crystal	space group	system	method	volume [Å³ per atom]	experimental value
HfWO5	C2	-	MACE-MPA-0 (machine-learned potential)	12.6	-
GeSiCSn	P3m1	+2.4% uniaxial strain along [0001]	DFT (PBEsol)	18.7	-
α-tin monoxide	P4/nmm	+2.4% biaxial strain in the (001) plane	r²SCAN+D3(BJ)	17.7	unstrained SnO (P4/nmm): volume 18.13 Å³/atom (296 K, diffraction)
B20 manganese monosilicide	P2_13	-	PET-OMat-S (machine-learned potential)	11.6	volume 11.82 Å³/atom (diffraction)
H3TeCCl3	P2_1/c	-1% uniaxial strain along [010]	r²SCAN+D3(BJ)	18.4	unstrained H3TeCCl3 (P21/c): volume 18.84 Å³/atom (diffraction)
η2-AlCu	-	-	DFT (PBEsol)	13.6	volume 14.03 Å³/atom (diffraction)
calcium zirconate (CaZrO3)	R-3	-	rigid-ion Morse (force field)	13.9	CaZrO3 (Pm-3m): volume 12.99 Å³/atom (diffraction)
CdZnO2	R3m	+3% uniaxial strain along [0001]	PET-OMat-S (machine-learned potential)	14.7	-